Calculated properties

Calculations on TaV2 Laves phase (space group Fd-3m) with r²SCAN+D3 yield a bulk modulus B0 of 216 GPa. Experiment gives it a bulk modulus of 194 GPa (C15, 298 K).
With r²SCAN+D3, we obtain for Hf2SnC MAX phase a lattice parameter along the a axis of 3.314 Å and a c-axis lattice parameter of 14.386 Å. When Hf2SnC (P63/mmc) is measured, a = 3.32, c = 14.38 Å (MAX phase).
With B3LYP, we obtain for ZrAu2 (space group I4/mmm) an average volume per atom of 19.6 Å³ per atom.
Calculations on NaAlGe (space group P4/nmm) with optB86b-vdW yield a lattice parameter along the a axis of 4.161 Å and a c-axis lattice parameter of 7.354 Å. When it is measured, a = 4.163, c = 7.415 Å (anti-PbFCl type, tetragonal, XRD).
With RPBE, we obtain for D024 HfPd3 (space group P63/mmc) an E_form of -0.84 eV atom⁻¹. Measurements on it find a formation enthalpy of -354 kJ/mol, or -0.917 eV per atom.
Calculations on B1 KBr with r²SCAN-L yield a frequency of the q = 0 transverse optical mode of 117 cm⁻¹. In the lab, KBr (Fm-3m) shows a zone-centre TO phonon of 113 cm⁻¹ (infrared reflectivity oscillator fit).
With PBE+D3, we obtain for rock-salt AgBr a frequency of the q = 0 transverse optical mode of 87.3 cm⁻¹. Experiment gives it a zone-centre TO phonon of 80 cm⁻¹ (infrared reflectivity oscillator fit).
Calculations on Ba3V4O13 (space group C2/c) with HSE06 yield a static k value of 10.4. Experiment gives it a static permittivity of 9.6 (polycrystal, microwave dielectric measurement).
With BEEF-vdW, we obtain for cubic RbBH4 (space group F-43m) a shear modulus of a randomly oriented polycrystal of 7.21 GPa, an E (polycrystalline average) of 18.1 GPa, an orientation-averaged Poisson's ratio of 0.254, a single-crystal elastic constant C11 of 27.8 GPa, a single-crystal elastic constant C12 of 4.5 GPa and a single-crystal elastic constant C13 of 4.5 GPa.
Calculations on USi2 (space group I4_1/amd) with BLYP yield a spin moment per U atom of 1.90 Bohr magnetons.
With HSE06, we obtain for rock-salt BaSe (space group Fm-3m) an E_form of -2.29 eV atom⁻¹. As measured, it has a formation enthalpy of -89 kcal/mol (298.15 K).
With HSE06, we obtain for olivine-type LiMgPO4 an E_form of -2.66 eV atom⁻¹.